Calculated properties

At the PBEsol level, wurtzite ZnSe (+3% equibiaxial strain in (0001), other strain components zero) (remark: without LO-TO splitting) shows an ω_max(Γ) of 201 1/cm. As measured, unstrained ZnSe (zinc blende, F-43m) has a highest zone-centre phonon of 205 cm⁻¹ (powder, 300 K, Raman scattering).
At the PET-OMat-S (machine-learned potential) level, FeCo2NiB2 in Cm (biaxially strained by -1% in the (001) plane) shows a mean atomic volume of 8.7 Å^3/atom.